DFT (PBEsol) predicts that 0.5-µm-thick AlGaAs$_2$ doped at 5×10¹⁶ cm⁻³ has a formation energy relative to the binaries of 4.4 meV atom⁻¹.

VASP (PBEsol) predicts that Cu2O, doped with 10^20.7 cm⁻³ Mg, grown at 850 °C with anion share 0.1 has an acceptor energy level of 0.145 eV.

VASP (PBEsol) gives InP containing 2×10¹⁶ zinc atoms/cm³ at a strain of +0.2% an E$_b$ of 38.3 meV, a r.m.s. radius of 2.85 nm and a carrier freeze-out temperature of 106 K.

r²SCAN+rVV10 gives vacancy-ordered double perovskite K$_2$TiCl$_6$ (#225) a cell volume per atom of 25.2 Å³ per atom. Experimentally, it has a volume of 26.08 Å³/atom (diffraction).

Our DFT code (PBEsol) gives SiC: 4H-SiC with 3 Cl and 1 Si added, in charge state +2, structure 09adaf a total energy change from the initial state of 2.29 eV.

r²SCAN+rVV10 gives Nb2SiTe2 (R3m) a heat of formation of -0.42 eV atom⁻¹.

r²SCAN+rVV10 gives low quartz (SiO$_2$) a net magnetization of 0.00 Bohr magnetons per atom.

Our DFT code (PBE) gives NbC on 9 monolayers of AlN on −2.4%-strained GaN with indium in atomic plane 3 of the channel (remark: planes in order from the GaN) an areal carrier density of 14.8 10¹²/cm², a barrier height (mean) of 2.14 eV, a minimum buckling height of the nitride planes of 0.61 angstrom, an electron gas depth of 6.01 angstrom and a subband energy separation of 1.15 eV.

DFT (PBEsol) gives monoclinic Ce$_4$H(NH$_2$)$_3$N$_4$ (#8) a crystal density of 5.74 g/cc.

Our DFT code (LDA) predicts that MgZn$_3$Se$_3$Te grown cation layer first on In$_2$PAs strained by −0.3%, with As–Be pairs incorporated (remark: positive if it keeps its carrier in the second material) has a conduction band discontinuity of 0.251 eV.

Our DFT code (PBEsol) gives Si: silicon with 2 Si removed, in charge state +1, structure 5427f2 a total energy change from the initial state of -1.27 eV.

r²SCAN+rVV10 predicts that orthorhombic AgCu$_2$I$_3$ (#44) has a net magnetization of 0.00 Bohr magnetons per atom.

RPBE gives the (11-21) surface of LaPtTl (P-62m) a RPBE activation energy for H$_2$ dissociation from the gas phase of 0.21 eV, a transition-state energy E$_{TS}$ for dissociative adsorption of H$_2$ with the RPBE functional of 0.21 eV and an E$_{ads}$(dissociated H$_2$, adjacent fragments, RPBE) of -0.01 eV.

r²SCAN+rVV10 predicts that the (001) face of triclinic CrTiO$_5$ (#2) (non-spin-polarized) has an E$_{vac}$ − E$_{VBM}$ of 8.79 eV.

r2SCAN meta-GGA predicts that SrRhGe (Pnma) has a crystal density of 7.02 g/cc, a signed distance to the hull of all other phases (positive above) of 109 meV atom⁻¹, an atomization energy per atom of 4.35 eV atom⁻¹ and a DOS at E$_F$ of 0.54 per eV per atom.

r2SCAN meta-GGA gives tetragonal ordered Ba$_{0.75}$Sr$_{0.25}$Al$_2$ (#123) a net magnetization of 0.00 Bohr magnetons per atom.

r2SCAN meta-GGA predicts that tetragonal ZrPd$_8$ (#139) has a crystal density of 11.28 g/cc, a signed distance to the hull of all other phases (positive above) of -20 meV atom⁻¹, an atomization energy per atom of 4.72 eV atom⁻¹ and a DOS at E$_F$ of 0.82 per eV per atom.

r2SCAN meta-GGA predicts that cubic FeTiTe (#216) has a crystal density of 7.70 g/cc, a signed distance to the hull of all other phases (positive above) of 150 meV atom⁻¹ and an atomization energy per atom of 4.28 eV atom⁻¹.

r2SCAN meta-GGA predicts that monoclinic Ti$_5$N$_6$ (#12) has a cell volume per atom of 10.0 Å³ per atom.

r²SCAN+rVV10 gives monoclinic ordered Hg$_{0.5}$Cd$_{0.5}$O (#12) a net magnetization of 0.00 Bohr magnetons per atom.

HSE06 hybrid DFT predicts that Ag3Bi5I12 (R3) has a theoretical E$_g$ (direct) of 2.13 eV.

r²SCAN+rVV10 gives Nb2WTc (Fm-3m) a net magnetization of 0.00 Bohr magnetons per atom.

Quantum ESPRESSO (PBE) predicts that a diamond-cubic carbon layer with a thickness of 10 µm and a doping concentration of 1×10¹⁶ cm⁻³ has an electrical breakdown voltage of 1340 V, an electron drift velocity at breakdown of 1.68 10⁷ cm/s and a hole ionization threshold of 6.30 eV.

r2SCAN meta-GGA predicts that tetragonal Zn$_3$P$_2$ has a theoretical VBM–CBM gap of 0.68 eV. When it is measured, the band gap is 1.5 eV.